| crystal | space group | case | theory | remark | result | observed |
|---|---|---|---|---|---|---|
| WCS | C2/m | - | r2SCAN | - | lattice constant a 8.325 Å; lattice constant b 3.094 Å; lattice constant c 6.536 Å; density 10.62 g/cm³; mean distance to the nearest neighbour 2.070 Å; β of the conventional cell 122.1 ° | - |
| Ba2FeNbO6 | P4/mmm, no. 123 | ferromagnetic (001) sheets with alternating magnetization | PBE | - | net moment 0.00 μB per atom | - |
| RuPtNi6 | Pmm2, no. 25 | - | PBEsol | - | density of states within about 0.2 eV of the Fermi level 1.628 states/eV per atom; spin polarisation near the Fermi level -28.83 %; largest spin moment on one atom 0.812 μB | - |
| PtNi3Si4 | Pm | -1% biaxial strain in the (001) plane | r2SCAN | - | computed band gap 0.00 eV | - |
| CuCdSe2 | R3m, no. 160 | - | LDA | doubtful: it includes the strain energy of another functional's geometry | energy of formation -0.23 eV per atom | - |
| Pb2SiO4 | I4/mmm | - | GW (G0W0@PBE) | - | computed smallest direct gap 2.761 eV | - |
| ordered Ta0.5Nb0.5N | P-6, no. 174 | - | PBEsol | - | volume 11.2 Å³ per atom | - |
| spinel CuCo2S4 | - | pressurized to 10 GPa | CHGNet 0.3.0 (machine-learned potential) | without LO-TO splitting | top optical phonon 360 cm⁻¹ | - |
| SrMnO3 | P6_3/mmc, no. 194 | ferromagnetic (0001) sheets with alternating magnetization | PBE | - | computed smallest direct gap 2.054 eV | SrMnO3 (4H hexagonal perovskite, P63/mmc): band gap = 2.5 eV (film, UV-Vis transmission) |
| AuIn2 | P-3m1, no. 164 | - | PBEsol | - | volume 22.6 Å³ per atom | AuIn2 (Fm-3m): volume = 22.91 Å³/atom (diffraction) |
| HfO2 | Pca21 | - | WC | doubtful: it includes the strain energy of another functional's geometry | energy relative to the P21/c structure 19.01 meV/atom | - |
| LuSnPBr | R3m, no. 160 | -1.5% uniaxial deformation along [0001] | rVV10 | - | lattice constant a 3.886 Å; lattice constant c 25.50 Å; density 6.044 g/cm³; mean distance to the nearest neighbour 2.808 Å; shortest distance from Br to its first shell of neighbours 2.923 Å; longest distance from Br to its first shell of neighbours 2.923 Å | - |